Calculated properties

Calculations on In5Ga2P7 [R3m] with PET-OMAD-S (machine-learned potential) (remark: without LO-TO splitting) yield a highest zone-center phonon frequency of 353 cm-1.

With SevenNet-0 (machine-learned potential), we obtain for NbW3 [Immm, #71] a bulk modulus of 296 GPa.

Calculations on Mg2Zn4Se5Te [P3m1] with GW (G0W0@HSE06) yield a computed smallest direct gap of 2.236 eV.

Calculations on TaRhPb [F-43m] with PET-OMat-S (machine-learned potential) yield a lowest optical phonon at the zone centre (negative if imaginary) of 133.1 cm⁻¹.

Calculations on K2InCl5 [C2, #5] with CAM-B3LYP+SOC yield an elastic Debye temperature of 129.6 K.

Calculations on Fr2AsOCl4F [I4mm] with HSE06 (remark: without LO-TO splitting) yield a highest zone-center phonon frequency of 867 cm-1.

With HSE06, we obtain for Zr2AuZn [I4/mmm, #139] a computed band gap of 0.00 eV.

Calculations on TiIrP [P-62m, #189] with PBEsol yield an elastic constant C44 of 89.75 GPa, a Poisson's ratio (Hill average) of 0.319, a longitudinal speed of sound in a polycrystal of 5.878 km/s, a transverse speed of sound in a polycrystal of 3.030 km/s and an elastic Debye temperature of 422.0 K.

With optB86b-vdW, we obtain for full-Heusler MnRh2Sb [Fm-3m] (remark: without LO-TO splitting) a highest zone-center phonon frequency of 199 cm-1.

Calculations on SnSi2P3 [P1, #1] with SevenNet-0 (machine-learned potential) (remark: doubtful: it includes the strain energy of another functional's geometry) yield a formation energy of -0.07 eV/atom.

Calculations on Lu2Pd2PBiO2 [P4mm, #99] with PBEsol+DMFT yield a computed band gap of 0.00 eV.

Calculations on Cd4STe3 [Pmm2, #25] with MS0 yield a computed band gap of 0.78 eV.

Calculations on WRuCu2 [I-4m2, #119] with HSE12s yield a lowest optical phonon at the zone centre (negative if imaginary) of 141.5 cm⁻¹.

Experiment gives unstrained TiGe2 (Fddd) a volume of 15.97 Å³/atom (diffraction). With HSE06, we obtain for TiSi2-type TiGe2 (-1% biaxial strain in the (001) plane) a volume of 15.4 Å³/atom.

Calculations on La4AsPBr4 [C2/m, #12] with rVV10 yield a volume of 32.4 Å³/atom.

Calculations on Zr2Mo3Ir [R-3m, #166] with SevenNet-l3i5 (machine-learned potential) (remark: without LO-TO splitting) yield a highest zone-center phonon frequency of 263 cm-1.